formula  space group  system  theory  remark  result  lab value
NdS3  Cmcm, orthorhombic  at 2 GPa  BEEF-vdW  -  net magnetization 0.73 μB/atom  -
Sn3Ti5  P6_3/mcm, hexagonal  -  WC  -  density of states within about 0.4 eV of the Fermi energy 0.965 states/eV per atom  -
UAsS  I4/mmm, tetragonal  -  SevenNet-l3i5 (machine-learned potential)  -  C44 51.29 GPa; Poisson's ratio (Voigt–Reuss–Hill average) 0.229; polycrystalline longitudinal sound velocity 3.991 km/s; transverse sound velocity vt of the polycrystalline aggregate 2.366 km/s; elastic-constant Debye temperature TD 286.8 K  -
YCoIn  C2/m  -  PET-OMat-S (machine-learned potential)  -  formation energy per atom -0.33 eV per atom  -
BiSn2TeSe3  C2, monoclinic  -  PBEsol  -  formation energy per atom -0.29 eV per atom  -
AuNi3C  Pm-3m, cubic  -  WC  -  net magnetization 0.00 μB/atom  -
C10H4Cl2N4Te4  P2_1/c, monoclinic  -  HSE06+D3  -  cell volume per atom 16.4 Å³ per atom  -
Nb2NiLaO7I  P4/mmm, tetragonal  -  MS-PBEl  doubtful: it includes the strain energy of another functional's geometry  formation energy per atom -2.38 eV per atom  -
GaIn2Mg3Ba3  P-62m, hexagonal  +1% biaxial strain in the (11-20) plane  HSE06  -  density of states within about 0.2 eV of the Fermi energy 0.777 states/eV per atom; energy difference ΔE with respect to the unstrained lattice 0.754 meV/atom; mean in-plane stress σ∥ (positive = tensile) 0.420 GPa  -
Sr4PdCuZn2  P-6  -  r2SCAN  -  cell volume per atom 33.1 Å³ per atom  -
Mo4TeS7  R3m, rhombohedral  -  r2SCAN0  -  calculated bandgap energy 2.19 eV  -
4H-SiC  -  +4.5% shear strain between [1-100] and [11-20]  HSE06  -  calculated bandgap energy 2.75 eV  unstrained SiC (4H, P63mc): band gap = 3.26 eV (indirect)
C12H24MnN6O2S4  P2_1/c, monoclinic  -  MACE-MPA-0+D3(BJ) (machine-learned potential)  without LO-TO splitting  top zone-centre optical mode 3391 1/cm  -
Ni9PtPd2  P4/mmm, tetragonal  -  EAM (force field)  -  VRH shear modulus G 66.13 GPa; VRH-averaged elastic modulus E 176.6 GPa; C11 229.5 GPa; C12 154.9 GPa; C13 153.2 GPa; C33 225.8 GPa  -
Sb4N6O  Pnnm  -  PBEsol  -  lowest zone-center optical phonon frequency (negative if imaginary) -48.96 1/cm  -
HfZrSnTe6  P3m1  -  HSE06  -  density of states within about 0.2 eV of the Fermi energy 0.118 states/eV per atom  -
NiCo3  P-6m2, hexagonal  at 4 GPa  TPSS  -  density of states within about 0.2 eV of the Fermi energy 0.882 states/eV per atom; Fermi-surface average of vF 3.230 10⁵ m/s; spin polarisation near the Fermi level -68.53 %; maximum local spin moment 1.728 μ_B  -
Pb4Po3Te  Pm-3m, cubic  -  PBEsol  without LO-TO splitting  top zone-centre optical mode 72 1/cm  -
cubic GaMn3  Fm-3m, cubic  +1% biaxial strain in the (111) plane  PBEsol  -  lattice constant a 5.736 Å; theoretical density 8.256 g/cc; average nearest-neighbor distance 2.457 Å; shortest Ga–X distance (X in the first shell) 2.463 Å; distance from Ga to its farthest first-shell neighbor 2.491 Å; strain along the (111) plane normal -0.497 %  GaMn3 (D0_3, Fm-3m): a = 5.91 Å (cubic, out-of-plane parameter, film on V (001)); unstrained GaMn3 (tetragonal, I4/mmm): density = 7184 kg/m³ (300 K, from X-ray cell)
In3PSb2  P4/mmm, tetragonal  -  PBEsol  -  calculated bandgap energy 0.00 eV  -
Zn5Ni4  I4/mmm, tetragonal  -  PET-OMat-S (machine-learned potential)  -  cell volume per atom 12.4 Å³ per atom  -
LaSH  P-6m2, hexagonal  -  r2SCAN  -  lowest zone-center optical phonon frequency (negative if imaginary) 200.9 1/cm  -
CaBa2B2O6  R-3m, rhombohedral  -  TPSS  -  hole effective mass (harmonic mean over directions) 1.576 m_e  -
PdCu3Sc4  Cmmm, orthorhombic  -  PET-OMat-S (machine-learned potential)  -  formation energy per atom -0.43 eV per atom  -
NiAl8MoTa2  P3m1, trigonal  -  PET-OMat-S (machine-learned potential)  -  VRH shear modulus G 73.21 GPa; VRH-averaged elastic modulus E 185.8 GPa; C11 241.9 GPa; C12 69.84 GPa; C13 80.19 GPa; C33 264.0 GPa  -
β-SnSe  Cmcm  -  LDA (VWN)  doubtful: the gap is so narrow that the bands may be crossed or inverted  calculated bandgap energy 0.10 eV  SnSe (Pnma): band gap = 0.88 eV (polycrystal, 95% dense, UV-Vis-NIR reflectance)
Lu2CN2O2  P-3m1, trigonal  -  MACE-MPA-0 (machine-learned potential)  -  cell volume per atom 13.2 Å³ per atom  -
In3AlRh2Cu2Fe4Hf4  Fmm2, orthorhombic  -0.5% biaxial strain in the (001) plane  PBEsol  -  density of states within about 0.4 eV of the Fermi energy 0.631 states/eV per atom; maximum local spin moment 1.109 μ_B; energy difference ΔE with respect to the unstrained lattice 0.539 meV/atom; mean in-plane stress σ∥ (positive = tensile) -1.042 GPa  -
Ga3Al3P4N2  P3m1  -  PBEsol  without LO-TO splitting  top zone-centre optical mode 603 1/cm  -
Co8Fe2Nb  C2/m, monoclinic  -  PET-OMat-S (machine-learned potential)  -  cell volume per atom 11.5 Å³ per atom  -
Mn5Si2Al  I4/mmm, tetragonal  -  PBEsol  -  lattice constant a 4.002 Å; cell parameter along the c axis 11.04 Å; theoretical density 6.718 g/cc; average nearest-neighbor distance 2.403 Å  -
B3 ZnO  -  +2.25% shear strain between [110] and [001]  PBEsol+D3  -  energy difference ΔE with respect to the unstrained lattice 0.866 meV/atom; shear stress 1.053 GPa  -